vdW-DF-cx run on Ir4Tl4AlB (space group No. 12) finished: ΔE_f = 0.1 eV atom⁻¹
PBEsol run on Zn6S3Se2Te (space group No. 115) (remark: doubtful) finished: directional harmonic mean hole mass ⟨1/m_h*⟩⁻¹ = 0.464 m_e
MS-B86bl run on NaTaN2 (space group I-42d) finished: directional harmonic mean hole mass ⟨1/m_h*⟩⁻¹ = 1.331 m_e
PBEsol run on In5GaAs2Sb4 (space group No. 5), (001)-plane biaxial strain: +3% finished: volume = 32 Å³/atom
AM05 run on YGaAl2N4 (space group No. 111) finished: calculated bandgap = 1.8 eV
PBEsol+DMFT run on LaAuMn2 (space group R3m) (remark: not the ground state) finished: max. long-lived d moment (PM state) = 3.780 μB, largest unscreened (instantaneous) d-shell local moment = 3.866 μB
r2SCAN+D4 run on GaAlAsSb (space group P3m1) finished: volume = 26 Å³/atom
PBEsol run on zinc-blende SiGe (space group No. 216), +2.25% strain applied along the [110] axis finished: strain energy E_s = 4.583 meV per atom, stress along the uniaxial loading direction (positive for tension) = 3.098 GPa
N12 run on NH4At (space group Imm2), +1% biaxial strain in the (001) plane finished: calculated bandgap = 3.0 eV
WC run on Mg6HfO8 (space group No. 225) (remark: doubtful: it includes the strain energy of another functional's geometry) finished: ΔE_f = -3.0 eV atom⁻¹
r2SCAN run on Ti4NbWAl6 (space group No. 12) finished: lowest optical phonon frequency at Γ (imaginary shown as negative) = 65.18 cm⁻¹
SevenNet-l3i5 (machine-learned potential) run on ZnScAlSSe3 (space group No. 1) finished: volume = 26 Å³/atom
HSEsol run on C54 TiSi2 (space group Fddd), +2.4% uniaxial strain along [100], other dimensions held finished: calculated bandgap = 0.0 eV [measured: unstrained TiSi2 (Fddd): band gap 0 eV (a metal, no gap)]
HSE06 run on MnRh2Al3 (space group No. 123), (001)-plane biaxial strain: +0.75% (remark: without LO-TO splitting) finished: ω_max(Γ) = 390 cm⁻¹
HISS run on FrK2TaO4 (space group No. 121) finished: volume = 22 Å³/atom
PBEsol run on Hf4AuZn (space group No. 65) finished: bulk modulus K = 133 GPa
HISS run on MoN2F4 (space group No. 2), +0.8% strain applied along the [100] axis finished: calculated bandgap = 3.4 eV
optPBE-vdW run on Ta3Pd (space group Pm-3n) finished: volume = 18 Å³/atom
vdW-DF3-opt1 run on KAl2NbO6 (space group No. 12) (remark: doubtful) finished: conduction-band effective mass = 1.84 m_e
EAM (force field) run on Zr3PtCu2Al3 (space group No. 189) (remark: doubtful: it relaxed to a cell whose proportions differ from the given one's by over 8%) finished: bulk modulus K = 112 GPa
r2SCAN run on BaSrPdAg (space group No. 216) finished: ΔE_f = -0.4 eV atom⁻¹
vdW-DF3-opt1 run on LaPtAl3 (space group No. 107) finished: ΔE_f = -0.9 eV atom⁻¹
PBEsol run on Lu5In (space group No. 123) finished: C33 = 79.20 GPa, C44 = 50.74 GPa, Poisson's ratio from the Hill-averaged bulk and shear moduli = 0.235, isotropic aggregate V_P = 3.075 km/s, transverse elastic wave velocity in the polycrystal = 1.809 km/s, Debye characteristic temperature from elastic data = 200.8 K
PET-OMat-S (machine-learned potential) run on Pb3MgGeTe5 (space group No. 160) finished: volume = 32 Å³/atom
PBEsol run on AuAlS2 (space group No. 15), +1.5% (001) biaxial strain, out-of-plane dimension fixed finished: strain energy E_s = 5.906 meV per atom, average in-plane stress (tensile positive) = 3.272 GPa
MACE-MPA-0 (machine-learned potential) run on SrMgS4 (space group No. 23) finished: volume = 23 Å³/atom
N12 run on Mg3Hg2Te5 (space group R3m) finished: calculated E_g (direct) = 0.472 eV
HSE03 run on Al2At3 (space group I41/amd), on the lattice of Tl2At3 finished: calculated bandgap = 0.0 eV
r2SCAN run on TaRh2B4 (space group No. 71) finished: lowest optical phonon frequency at Γ (imaginary shown as negative) = 110.4 cm⁻¹
GFN1-xTB (tight binding) run on GaAl3As2PSb (space group No. 6), (001)-plane biaxial strain: +0.5% finished: volume = 23 Å³/atom
BEEF-vdW run on Al3In3SbAs5 (space group Cm) finished: mixing energy relative to In6SbAs5 and Al6SbAs5 in the Cm structure = 4.418 meV per atom
r2SCAN run on Hg4S2SeTe (space group I-42m), on the lattice of Cd4S2SeTe finished: lowest optical phonon frequency at Γ (imaginary shown as negative) = 10.79 cm⁻¹